Calculated properties

HSE run on VIn3Na3Cl8 (No. 166) finished: magnitude of the largest V magnetic moment within atomic spheres = 2.53 μ_B
HSE run on Ba2MnB2O6 (No. 12) finished: magnitude of the largest Mn magnetic moment within atomic spheres = 4.28 μ_B
HSE run on Ni2SrF8 (No. 5) finished: magnitude of the largest Ni magnetic moment within atomic spheres = 0.90 μ_B
HSE run on Mn2CoLi3O6 (No. 5) finished: magnitude of the largest Mn magnetic moment within atomic spheres = 3.33 μ_B, magnitude of the largest Co magnetic moment within atomic spheres = 2.60 μ_B, magnitude of the largest O magnetic moment within atomic spheres = 0.11 μ_B
HSE run on CaCuC2O6 (No. 2) finished: magnitude of the largest Cu magnetic moment within atomic spheres = 0.78 μ_B
HSE run on CoRbCl3 (No. 194) finished: magnitude of the largest Co magnetic moment within atomic spheres = 2.67 μ_B [experiment: ordered moment 3.19 μB (for Co, 1.5 K, neutron powder diffraction)]
HSE run on KSrFeCmO6 (F-43m) finished: largest site-projected moment magnitude in the curium atomic spheres = 5.13 μ_B, magnitude of the largest Fe magnetic moment within atomic spheres = 3.70 μ_B, magnitude of the largest O magnetic moment within atomic spheres = 0.12 μ_B
HSE run on NiMgF5 (No. 14) finished: magnitude of the largest Ni magnetic moment within atomic spheres = 0.86 μ_B
HSE run on FeTl2P2O6 (No. 12) finished: magnitude of the largest Fe magnetic moment within atomic spheres = 3.50 μ_B
HSE run on YK2F6 (No. 189) finished: magnitude of the largest F magnetic moment within atomic spheres = 0.21 μ_B
HSE run on Rb2VF5 (P4/mmm) finished: magnitude of the largest V magnetic moment within atomic spheres = 1.52 μ_B
HSE run on SmMn7O12 (Im-3) (remark: 4f moments left out) finished: magnitude of the largest Mn magnetic moment within atomic spheres = 3.51 μ_B [experiment: SmMn7O12 (monoclinic quadruple perovskite I2/m, C2/m): ordered moment 3.27 μB (for Mn, 1.5 K, neutron powder diffraction)]